First-principles data

Experimentally, SrAu5 (P6/mmm) has a volume of 21.10 Å³/atom (diffraction). With DFT (r2SCAN), we obtain for SrAu5 in P6/mmm a volume of 21.3 Å3/atom.
Calculations on MnCoNi14 in Amm2 with DFT (r2SCAN) yield a mean Bader basin volume V_Bader of Mn of 9.8 Å3, a mean Bader basin volume V_Bader of Co of 10.7 Å3 and a mean Bader basin volume V_Bader of Ni of 10.8 Å3.